HISS predicts that a (110)-oriented surface of Al3 Fe2 Ru1 (No. 123) (film thickness 4.1 Å) has a calculated energy gap of 0.00 eV. HSE predicts that Al1 Co2 Mo1 (No. 123) has a calculated energy gap of 0.00 eV. optB88-vdW predicts that ordered In₀.₃Ga₀.₅Al₀.₂P₀.₆As₀.₄ (No. 5) has a calculated energy gap of 1.03 eV. As measured, CuAl0.75Ga0.25O2 (alloy, R-3m) has a band gap of 3.17 eV (optical absorption). GGA-PBEsol gives Cu4Al3GaO8 (C2/m) a calculated energy gap of 1.69 eV. HISS gives Ba1 F12 V2 (No. 1) a calculated energy gap of 5.82 eV. MS0 predicts that a (010)-oriented surface of Cd1 Mg2 S2 Se1 (No. 36) (film thickness 7.1 Å) has a calculated energy gap of 3.14 eV. GGA-PBEsol predicts that a (101̄0)-oriented surface of Mo1 N2 Ti1 (No. 164) (film thickness 4.9 Å) has a calculated energy gap of 0.00 eV. AM05 predicts that F8 Si1 Zn2 (No. 12) has a calculated energy gap of 4.89 eV.